Computed values

1. CCdO (space group I2₁2₁2₁), +3% isotropic strain within the (001) plane: DFT (PBEsol) average volume per atom 17.9 Å^3/atom
2. C₂GeSi₅ (space group Pmm2), under biaxial strain of +1% in the (001) plane, other dimensions fixed: DFT-LDA DOS near E_F (about ±0.2 eV) 0.067 states/eV per atom
3. C₃NbTa₂ (space group I4/mmm): DFT (PBEsol) C33 745.7 GPa, C44 174.2 GPa, orientationally averaged unscreened plasma frequency 6.974 eV, bare in-plane plasma frequency ω_p,ab 7.952 eV, Drude plasma energy ħω_p along the c axis 4.410 eV, direction-averaged ρλ 8.896 10⁻¹⁶ Ω m²
4. CdPbSe₂ (space group Cm): DFT (PBEsol) ρ_calc 6.341 g cm⁻³, average nearest-neighbor distance ⟨d_NN⟩ 2.697 Å, a-axis lattice constant 13.16 Å, b-axis lattice constant 4.379 Å, cell length c 17.71 Å, β (conventional cell) 101.5 deg
5. MnS (manganese sulfide) (space group P6₃/mmc): DFT-LDA (remark: doubtful) DOS near E_F (about ±0.2 eV) 0.300 states/eV per atom
6. cubic Rb₃Sb: SCAN average volume per atom 42.7 Å^3/atom
7. wurtzite indium nitride: GFN1-xTB (tight binding) G_VRH 28.55 GPa, Hill-averaged Young's modulus 76.21 GPa, C11 118.8 GPa, C12 56.96 GPa, C13 52.31 GPa, C33 130.8 GPa; vs expt.: C12 104 GPa (298 K); InN (P63mc): C11 225 GPa (film, grazing-incidence inelastic x-ray scattering), C13 108 GPa (film, grazing-incidence inelastic x-ray scattering), C33 265 GPa (film, grazing-incidence inelastic x-ray scattering)
8. CSW (space group C2/m): r2SCAN meta-GGA DOS near E_F (about ±0.2 eV) 0.382 states/eV per atom
9. CuPt-ordered GaInP₂, 4.5 GPa: DFT (PBEsol) relative volume change -5.287 %
10. LuO₆Sc₂Y (space group I4̄2m): DFT (PBE) calculated minimum direct band gap 3.106 eV
11. AsInV (space group C2): DFT (PBEsol) a-axis lattice constant 4.695 Å, b-axis lattice constant 10.10 Å, cell length c 6.672 Å, ρ_calc 7.582 g cm⁻³, average nearest-neighbor distance ⟨d_NN⟩ 2.566 Å, β (conventional cell) 91.05 deg
12. Al₃BGa₂P₆ (space group P3m1): PET-OMAD-S (machine-learned potential) wavenumber of the lowest-lying optical phonon at the Brillouin zone centre (negative if imaginary) 52.23 cm^-1
13. W2TeS6O3 (space group Cmmm): PET-OMat-S (machine-learned potential) G_VRH 43.91 GPa, Hill-averaged Young's modulus 109.5 GPa, Hill-averaged Poisson ratio 0.247, speed of sound (longitudinal, polycrystalline) 5.477 km s⁻¹, polycrystalline transverse sound velocity 3.177 km s⁻¹, elastic Debye temperature θ_D 367.0 K
14. antifluorite lithium sulfide (space group Fm3̄m): DFT (PBE) calculated minimum direct band gap 4.267 eV
15. GeSi3 (space group P3m1), -1.2% biaxial strain in the (0001) plane: Tersoff (force field) average volume per atom 20.3 Å^3/atom
16. BeS₂Zn (space group P3m1): DFT (PBE) average volume per atom 17.3 Å^3/atom